r2SCAN+rVV10 gives BaP4Te2 in Pnma a volume per atom of 27.3 Å³/atom. Measurements on BaP4Te2 (Pnma) find a volume of 27.01 Å³/atom (diffraction).